MACE-MPA-0+D3(BJ) (machine-learned potential) run on LuBiAl₂O₆ in #123, at 5 gigapascals finished: lowest ω_opt(Γ) (< 0 if imaginary) = -257.9 1/cm
r2SCAN run on CuSe in Cmcm finished: cell volume per atom = 19.7 Å³ per atom; vs lab value: CuSe (P63/mmc): volume = 19.31 Å³/atom (diffraction)
PBE run on Nb₄CNS₂ in #164 finished: density of states N(E) averaged over approximately EF ± 0.2 eV = 0.548 states/eV per atom
PBE run on Sn₃SiO₈ in #148 finished: elastic constant C33 = 413.8 GPa, elastic constant C44 = 89.45 GPa, Poisson's ratio (Voigt–Reuss–Hill average) = 0.283, longitudinal wave speed cL in a polycrystal = 7.242 km s⁻¹, polycrystalline transverse sound velocity = 3.983 km s⁻¹, elastic Debye temperature θD = 604.8 K
PBEsol run on BaNi2P2O8 in R-3 finished: calculated direct band gap = 1.528 eV
PBEsol run on PZT 50/50 in #107, -2.4% biaxial strain parallel to (001) finished: E_strained − E_unstrained = 9.320 meV/atom, average of the two in-plane principal stresses (tension taken as positive) = -3.850 GPa
r2SCAN run on TiMoCu in #216 finished: net spin moment = 1.00 μB per atom
SevenNet-0 (machine-learned potential) run on LuScTe2 in R-3m finished: formation enthalpy = -1.17 eV/atom
SevenNet-l3i5 (machine-learned potential) run on SnSiO₄ in #3 finished: formation enthalpy = -2.03 eV/atom
PBE+D2 run on Ga₃AlP₃Sb in #25 finished: calculated direct band gap = 0.837 eV
HSEsol run on SnGeO₂, 2D sheet, εxx = +2.4%, other strain components zero, x ∥ shortest lattice vector finished: calculated direct band gap = 4.022 eV
LDA run on Pt₃PdSi₄ in #6, +0.75% biaxial strain parallel to (010) finished: unit-cell parameter a = 5.581 Å, cell length b = 3.537 Å, lattice parameter c = 5.971 Å, D_calc = 11.33 g/cm³, mean nearest-neighbor separation = 2.419 Å, distance from platinum to the closest atom in its first coordination shell = 2.410 Å
LDA run on Ga₄N₃As in #156 finished: formation enthalpy = -0.43 eV/atom
PBEsol run on HfTaMoSi₆ in #3 finished: cell volume per atom = 14.4 Å³ per atom
PBE+D3(BJ) run on Janus SnSSe, +0.75% biaxial strain parallel to (0001) finished: E_strained − E_unstrained = 1.056 meV/atom, average of the two in-plane principal stresses (tension taken as positive) = 0.930 GPa
PBE run on Li3AlAs2Mo2O14 in P-1 finished: maximum first-shell bond length around lithium = 2.339 Å
PBE run on titanium(III) oxide in #166, at 3 gigapascals finished: unit-cell parameter a = 6.270 Å, lattice parameter c = 8.843 Å, D_calc = 2.378 g/cm³, mean nearest-neighbor separation = 1.814 Å, distance from titanium to the closest atom in its first coordination shell = 1.814 Å, maximum first-shell bond length around titanium = 1.814 Å; vs lab value: Ti2O3 (corundum type, R-3c) at ambient pressure: density = 4486 kg/m³
r2SCAN run on Te₂V₂O₉ in #43, under biaxial strain of +3% in the (001) plane, other dimensions fixed (remark: doubtful) finished: direction-averaged hole mass mh (harmonic mean) = 2.715 m_0
r2SCAN run on NiAs-type CrTe in P63/mmc, +1% uniaxial strain along [11-20] finished: average transverse strain = -0.379 %
PET-MAD-S 1.6 (machine-learned potential) run on Ba₂SiGeF₁₂ in #12 finished: lowest ω_opt(Γ) (< 0 if imaginary) = -49.43 1/cm
EAM (force field) run on niobium, +1.5% biaxial strain parallel to (001) finished: E_strained − E_unstrained = 5.174 meV/atom, average of the two in-plane principal stresses (tension taken as positive) = 2.889 GPa
r2SCAN run on post-perovskite calcium iridate finished: unit-cell parameter a = 3.186 Å, cell length b = 9.794 Å, lattice parameter c = 7.298 Å, D_calc = 8.174 g/cm³, mean nearest-neighbor separation = 2.079 Å; vs lab value: a = 3.136, b = 9.883, c = 7.299 Å (293 K, diffraction, on the paper's own axes)
rev-vdW-DF2 run on MgInNH₂ in #187 finished: formation enthalpy = 0.47 eV/atom
PBEsol run on Ti₂W₃CN₄ in #156, -1% biaxial strain parallel to (0001) finished: cell volume per atom = 9.7 Å³ per atom
PBEsol run on Al₄HfZrC₅ in #160, under biaxial strain of +2.4% in the (0001) plane, other dimensions fixed finished: density of states N(E) averaged over approximately EF ± 0.4 eV = 0.158 states/eV per atom, E_strained − E_unstrained = 20.52 meV/atom, average of the two in-plane principal stresses (tension taken as positive) = 11.06 GPa
PBE run on otavite (CdCO3) in R-3c finished: static k value = 10.2
PBE+U run on BaSr₂CrO₅ in #140 finished: net spin moment = 0.22 μB per atom
PET-OMAD-S (machine-learned potential) run on hcp rhodium metal in #194 finished: lowest ω_opt(Γ) (< 0 if imaginary) = 158.5 1/cm
PET-OMAD-S (machine-learned potential) run on Hf₂ZrTiO₈ in #21, +3.6% biaxial strain parallel to (001) finished: cell volume per atom = 13.6 Å³ per atom
LDA run on SnMgSiGeN₄ in #8 finished: me* = 0.53 m_0
r2SCAN run on ScAuGe in #216 finished: calculated direct band gap = 1.018 eV
MACE-MPA-0 (machine-learned potential) run on InGaPBi in #25 (remark: doubtful: it relaxed to a cell whose proportions differ from the given one's by over 8%) finished: K0 = 47 GPa